1. rocksalt AgCl in Fm3̄m, uniaxial strain ε = +1.5% along [110]: GW (G0W0 from PBE) calculated minimum direct band gap 4.410 eV; vs expt.: unstrained AgCl (Fm-3m): smallest direct gap 5.1 eV (roughly, at an unstated temperature, from the absorption edge)
2. Hf2SnGeO8 in Cmmm, -1.5% biaxial strain in the (010) plane: r2SCAN calculated minimum direct band gap 2.917 eV